First-principles data

Compound	Symmetry	System	expt.	Functional	Remark	Result
Cl3 Rb1 V1	P6_3/mmc	-	volume 25.77 Å³/atom (diffraction)	DFT (r2SCAN)	not the ground state; doubtful: the run may have ended in a false, metastable or unconverged electronic or spin state	volume per atom 25.1 Å^3/atom
SrAg2P4	I4/mmm	-	-	DFT (PBEsol)	-	electronic DOS in a window of about ±0.2 eV centered on the Fermi energy 0.363 states/eV per atom; arithmetic mean of the Voigt and Reuss shear moduli 12.28 GPa; E_VRH 34.88 GPa; elastic stiffness constant C11 115.3 GPa; elastic stiffness constant C12 40.93 GPa; elastic stiffness constant C13 61.97 GPa
cadmium selenide	Fm-3m	under biaxial strain of +2% in the (001) plane	unstrained CdSe (P63mc): volume 28.05 Å³/atom (diffraction)	MS-B86bl	-	volume per atom 23.9 Å^3/atom
Ag1 Ba1 Ge1	P-6m2	-	-	OFR2	-	volume per atom 27.8 Å^3/atom
B5 P4 Sb1	Imm2	-	-	DFT (PBEsol)	doubtful	me* 0.30 m_e
Ca3 Pb1 S4	P4/mmm	under an applied pressure of 2 GPa	-	DFT (PBEsol)	-	lowest Γ-point phonon frequency excluding acoustic modes (imaginary reported as negative) 51.50 1/cm
C2 Sc3	P-3m1	under an applied pressure of 5 GPa	-	MACE-MPA-0 (machine-learned potential)	-	lowest Γ-point phonon frequency excluding acoustic modes (imaginary reported as negative) 146.9 1/cm
In2Ga2AlAs5	I-4m2	-	-	DFT (PBEsol)	without LO-TO splitting	highest-frequency Γ mode without LO–TO splitting 358 1/cm